C6H8O6 (P21): theory against experiment

Volume: calculated: r²SCAN+rVV10 7.82 Å³/atom | lab: 8.22 Å³/atom (150 K, diffraction)